DFT results

Crystal  Space group  System  lab value  Theory  Remark  Result
alpha-Al  -  under biaxial strain of +1% in the (001) plane  -  MACE-MPA-0 (machine-learned potential)  -  strain energy 1.072 meV/atom; avg. in-plane stress (+ = tension) 1.039 GPa
RbKCa2F6  Fm-3m  -  -  DFT (PBE)  -  calculated direct band gap 6.279 eV
ZnCdRh4O8  F-43m  -  -  MACE-MPA-0 (machine-learned potential)  -  E_f -1.00 eV/atom
CsCl-type TiRu  -  -  -  LDA+SOC  -  mean density of states in a window of roughly ±0.2 eV centred on EF 0.262 states/eV per atom; mean Fermi speed 7.094 10⁵ m/s
VNbC2  No. 187  -  -  MACE-MPA-0 (machine-learned potential)  -  E_f -0.19 eV/atom
BaPbSi2O6  No. 38  -  -  SevenNet-0 (machine-learned potential)  doubtful: it relaxed to a cell whose proportions differ from the given one's by over 8%  E_f -2.41 eV/atom
SrMn2Sb2O8  No. 148  -  -  DFT (r2SCAN)  -  magnetic moment per atom 0.00 μB/atom
NbV3O8  Cm  no spin  -  DFT (PBEsol)  -  calculated Eg 0.00 eV
RuCoNi2Si8  No. 10  -  -  PET-OMat-S (machine-learned potential)  -  volume per atom 13.7 Å³ per atom
ordered LiTa0.5Nb0.5O3  No. 148  ε_[11-20] = -1%, uniaxial  -  DFT (PBEsol)  -  volume per atom 10.5 Å³ per atom
t-Te  -  -  C44 = 31.8 GPa (single crystal), Poisson's ratio = 0.33 (hexagonal), longitudinal speed of sound = 2610 m/s, transverse speed of sound = 1.41 km/s (polycrystal, 98% dense, ultrasonic pulse-echo), Debye temperature = 153 K (low temperature limit)  PBE+D3  -  C44 37.81 GPa; VRH Poisson's ratio 0.222; vL (polycrystal) 2.989 km s⁻¹; transverse acoustic velocity vT in polycrystalline form 1.788 km s⁻¹; elastic Debye temperature θD 183.4 K
CoCu  No. 194  (0001) in-plane biaxial strain of +1.5%, no out-of-plane cell relaxation  -  MEAM (force field)  -  strain energy 6.924 meV/atom; avg. in-plane stress (+ = tension) 6.088 GPa
4H-SiC  -  initial space group P63mc  formation enthalpy = -66.6 kJ/mol (4H)  PW91  -  E_f -0.26 eV/atom
ordered HfTe1.5S1.5  -  nanosheet, isotropic in-plane strain of +3%  -  DFT (PBEsol)  -  average nearest-neighbor distance ⟨dNN⟩ 2.537 Å; vertical distance between the top and bottom atoms 6.317 Å; shortest S–neighbor distance in the first coordination shell 2.091 Å; longest S–X distance (X = first-shell neighbor) 2.567 Å
Ba2NiWO6  Fm-3m  +6.75% shear strain between [110] and [001]  unstrained Ba2NiWO6 (perovskite, Fm-3m): ordered moment = 2.3 μB (for Ni, neutron diffraction)  PBE+U  -  maximum local spin moment 1.725 Bohr magnetons
chalcopyrite CuGaSe2  No. 122  under an applied pressure of 6 GPa  CuGaSe2 (I-42d) at ambient pressure: a = 5.618 Å; CuGaSe2 (chalcopyrite, I-42d) at ambient pressure: density = 5.56 g/cm³  DFT (PBEsol)  -  unit-cell edge length a 5.445 Å; cell parameter along the c axis 10.82 Å; ρ 6.032 g/cc; average nearest-neighbor distance ⟨dNN⟩ 2.339 Å; shortest Ga–neighbor distance in the first coordination shell 2.380 Å; longest Ga–X distance (X = first-shell neighbor) 2.380 Å
InGaN2  R3m  -  In0.5Ga0.5N (alloy, wurtzite, P63mc): band gap = 1.75 eV (film, 295 K, optical absorption)  HSE06@PBE  -  calculated Eg 1.17 eV
HfGeSiN4  No. 8  (001) in-plane biaxial strain of +2.4%, no out-of-plane cell relaxation  -  DFT (PBE)  -  avg. in-plane stress (+ = tension) 9.757 GPa
A15 V3Co  -  -  -  PET-OMat-S (machine-learned potential)  -  E_f -0.18 eV/atom
CaMg2Bi2  No. 164  under biaxial strain of +0.5% in the (0001) plane  unstrained CaMg2Bi2 (P-3m1): volume = 29.57 Å³/atom (173 K, diffraction)  DFT (r2SCAN)  -  volume per atom 30.3 Å³ per atom
Sc2PbHfO6  No. 31  -  -  MACE-MPA-0 (machine-learned potential)  -  K0 151 GPa
CdSn4S5  No. 139  -  -  DFT (PBE)  -  E_f -0.44 eV/atom
In2GaAs3  No. 119  under biaxial strain of +1.2% in the (001) plane  -  PBE+D4  -  volume per atom 27.0 Å³ per atom
Li2GeTeO6  No. 146  -  -  PBE+D3(BJ)  -  harmonic mean of the directional hole effective masses 2.055 m0